First-principles data

crystal	space group	functional	mean atomic volume [Å3/atom]	experiment
PdAu17In36	P4/mmm	r2SCAN	23.5	-
CsNi4As2	Cmmm	r2SCAN	18.5	-
Ti4Hg2N3	P-3m1	r2SCAN	12.8	-
CuAlO5As	P21/m	r2SCAN+U+rVV10	12.2	CuAlO5As (P21/c): volume 12.97 Å³/atom (diffraction)
InP6N11	C2/m	r2SCAN+rVV10	10.5	-
Mg2Mo3O8	P63mc	r2SCAN	10.9	volume 10.93 Å³/atom (293 K, diffraction)
DyNaO2	C2/c	r2SCAN+rVV10	13.4	-
SnGe6As	P-3m1	r2SCAN	24.1	-